{"formula": "Nb2Pt3Co3", "sg": "P-4m2", "xc": "DFT (PBEsol)", "density of states within about 0.2 eV of the Fermi level [states/eV per atom]": 0.558, "spin polarisation near the Fermi level [%]": -42.21, "largest spin moment on one atom [μB]": 0.507}
{"formula": "CdHgSe2", "sg": "P-4m2, no. 115", "xc": "DFT (PBEsol)", "volume [Å³ per atom]": 29}
{"formula": "Heusler TmCu2In", "measured": "volume = 17.25 Å³/atom (diffraction)", "xc": "PET-OMat-S (machine-learned potential)", "volume [Å³ per atom]": 18}
{"formula": "Pb2ScNbO6", "sg": "P4/mmm, no. 123", "case": "with the lattice vectors of Ba2ScNbO6", "xc": "r²SCAN+rVV10", "remark": "doubtful", "hole mass (harmonic mean over directions) [m_e]": 0.519}
{"formula": "Zr2Ni2Ge3Si", "sg": "Pm, no. 6", "xc": "LAK", "remark": "doubtful: it includes the strain energy of another functional's geometry", "energy of formation [eV per atom]": -0.3}
{"formula": "Ti2PtPdSi2", "sg": "Pmn21, no. 31", "case": "+2.4% uniaxial deformation along [001]", "xc": "DFT (LDA)", "computed band gap [eV]": 0.0}
{"formula": "Sc4AlN5", "sg": "C2/m, no. 12", "xc": "PET-OMAD-S (machine-learned potential)", "remark": "without LO-TO splitting", "top optical phonon [cm⁻¹]": 663}
{"formula": "TaSi3CGe3", "sg": "Pmm2, no. 25", "xc": "GFN1-xTB (tight binding)", "volume [Å³ per atom]": 16}
{"formula": "Co", "sg": "Im-3m", "measured": "saturation moment per atom = 1.41 μB (bcc)", "xc": "DFT (PBEsol)", "net moment [μB per atom]": 1.8}
{"formula": "Mg2GeO2S2", "sg": "Cm, no. 8", "xc": "PBE+D3(BJ)", "remark": "doubtful: it includes the strain energy of another functional's geometry", "energy of formation [eV per atom]": -1.5}
{"formula": "WMoO6", "sg": "Pmma", "case": "-2% biaxial strain in the (100) plane", "xc": "DFT (PBE)", "volume [Å³ per atom]": 14}
{"formula": "CdZnTe2", "sg": "P3m1", "case": "-1.5% biaxial strain in the (0001) plane", "xc": "DFT (PBEsol)", "strain normal to the (0001) plane [%]": 0.992}
{"formula": "2H-CuInO2", "case": "(0001) plane strained biaxially by -3.6%", "measured": "unstrained CuInO2 (3-layer polytype, R-3m): highest zone-centre phonon = 678 cm⁻¹ (powder, Raman)", "xc": "DFT (LDA)", "remark": "without LO-TO splitting", "top optical phonon [cm⁻¹]": 745}
{"formula": "SiSn", "sg": "P3m1, no. 156", "xc": "HSE06@PBE", "computed smallest direct gap [eV]": 0.615}
{"formula": "HfCoNiSi2", "sg": "Cmme, no. 67", "xc": "PET-OMat-S (machine-learned potential)", "lowest optical phonon at the zone centre (negative if imaginary) [cm⁻¹]": 86.16}
{"formula": "fluorite-type CoSi2", "case": "(001) plane strained biaxially by -1.2%", "xc": "DFT (r2SCAN)", "lowest optical phonon at the zone centre (negative if imaginary) [cm⁻¹]": 327.9}